First-principles data

In2Ga4Te5Se in Cm, no. 8, +3% biaxial strain in the (010) plane by r2SCAN0 => calculated lowest direct band-gap energy E_dir 2.393 eV
C10HgMn2O10 in P-1, no. 2, at 4.5 GPa by r2SCAN+rVV10 (remark: doubtful) => average electron effective mass 2.34 m₀
SnHg2Cd3Se6 in C2, no. 5, on the lattice of SnHg2Zn3Se6 by DFT-r2SCAN => DOS near EF (about ±0.4 eV) 0.134 states/eV per atom
TaAg3 in Pm-3m, no. 221 by DFT-r2SCAN => DOS near EF (about ±0.2 eV) 1.712 states/eV per atom, mean Fermi velocity ⟨vF⟩ 2.315 10⁵ m/s
ζ′-Au5Sn, +4.5% shear strain between [0001] and [1-100] by revTPSS => DOS near EF (about ±0.2 eV) 0.272 states/eV per atom, shear stress τ 1.768 GPa
BaPbTe2 in P4/mmm, no. 123 by DFT-r2SCAN => GH 18.52 GPa, VRH-averaged elastic modulus E 47.21 GPa, elastic stiffness c11 61.03 GPa, elastic stiffness c12 35.24 GPa, elastic stiffness c13 9.50 GPa
PbMn2Cl6 in P-31m, no. 162, -2% uniaxial strain along [0001] by DFT (LDA) => largest local spin magnetic moment μ_spin 4.257 μB, magnetocrystalline anisotropy K per atom (K > 0 for an easy axis) -0.045 meV per atom, MAE density (easy axis if positive) -0.292 MJ/m³, local orbital moment on the most magnetic species 0.009 μB
FeHf2Ga2 in P4/mbm, no. 127 by DFT-PBEsol => magnetic moment 0.23 μB/atom
Fe3AlSiGe in P4/nmm, no. 129 by PET-OMat-S (machine-learned potential) => heat of formation -0.29 eV/atom
Ca2MnCl6 in R-3 by PBEsol+DMFT => calculated electronic band gap 5.48 eV
Co2Ni2Cu3 in Imm2, no. 44, at 16 GPa by DFT-r2SCAN => DOS near EF (about ±0.2 eV) 0.736 states/eV per atom, spin polarisation in the vicinity of the Fermi level -59.31 %, largest local spin magnetic moment μ_spin 1.846 μB
TlHgF3 in Pm-3m by DFT-PBEsol => GH 11.16 GPa, VRH-averaged elastic modulus E 31.61 GPa, elastic stiffness c11 103.8 GPa, elastic stiffness c12 42.27 GPa, elastic stiffness c44 4.74 GPa
C13H16Ru in P-1, at 4 GPa by optB88-vdW => atomic volume 7.1 Å³/atom; vs observed: C13H16Ru (P-1) at ambient pressure: volume 8.54 Å³/atom (100 K, diffraction)
Ti3MoSi4 in Pmmm, no. 47, +1.5% biaxial strain in the (001) plane by DFT-PBEsol => atomic volume 14.3 Å³/atom
Ba5Bi2OTe in P4/mmm, no. 123 by DFT-HSE06 => heat of formation -1.68 eV/atom
CsYS2 in R-3m, no. 166 by DFT-HSE06 => calculated electronic band gap 3.11 eV
SnPSe in Pnna, no. 52, -1% biaxial strain in the (001) plane by r2SCAN+rVV10 => average electron effective mass 0.61 m₀
Fe3Co4Ge in P4/mmm, no. 123 by PET-OMat-S (machine-learned potential) => GH 72.52 GPa, VRH-averaged elastic modulus E 189.3 GPa, elastic stiffness c11 293.3 GPa, elastic stiffness c12 51.34 GPa, elastic stiffness c13 139.7 GPa, elastic stiffness c33 209.4 GPa
Sc2Ni6B in Fm-3m, no. 225 by DFT-PBEsol (remark: without LO-TO splitting) => top zone-centre optical mode 626 cm-1
La3YIn4 in P4/mmm, no. 123, +4.5% uniaxial strain along [100] by DFT-PBEsol => DOS near EF (about ±0.2 eV) 0.590 states/eV per atom
HfRh in P4/mmm, no. 123, on the lattice of TaRh by TM => DOS near EF (about ±0.2 eV) 0.842 states/eV per atom, mean Fermi velocity ⟨vF⟩ 6.001 10⁵ m/s
B2 TiRu in Pm-3m, -1.5% uniaxial strain along [111], other dimensions held by SevenNet-l3i5 (machine-learned potential) => E_strained − E_unstrained 3.363 meV per atom, uniaxial stress σ (positive in tension) -4.963 GPa
Po3P2 in R-3m, no. 166 by r2SCAN+D3(BJ) => atomic volume 27.4 Å³/atom
PtCuNi in P3m1 by N12 => atomic volume 12.7 Å³/atom